Formula, Symmetry, System, Theory, Remark, Energy of formation [eV/atom], experimental value
hedenbergite (CaFeSi2O6), -, FM state, PBEsol, -, -2.59, "CaFeSi2O6 (hedenbergite, C2/c): formation enthalpy -2.9434 eV/atom (298.15 K)"
Hg2SSe, R-3m, -, PBEsol, -, -0.12, -
PbSnGe2, P-4m2, -, PET-OMat-S (machine-learned potential), -, 0.15, -
InGaNSb, No. 156, -, PBEsol, -, 0.10, -
Bi2Sr2CdCu2O8, No. 139, -, PBE+D3(BJ), -, -1.43, -
C14 Laves phase MgZn2, -, -, r2SCAN, -, -0.15, "formation enthalpy -41.4 kJ/mol, or -0.143 eV/atom (298 K, acid solution calorimetry)"
La2CoCuSb4, P-4m2, -, PBE, doubtful: it includes the strain energy of another functional's geometry, -0.63, -
LiPt4Au2Cd, No. 47, -, PET-OMat-S (machine-learned potential), -, -0.18, -
NbP, Fm-3m, -, PBE, -, -0.63, -
Fe2Co2N, P4/mmm, -, LDA, doubtful: it includes the strain energy of another functional's geometry, -0.11, -
TaVN2, No. 25, -, WC, doubtful: it includes the strain energy of another functional's geometry, -1.30, -
HfTaSiGe, Pmm2, -, PW91, doubtful: it includes the strain energy of another functional's geometry, -0.26, -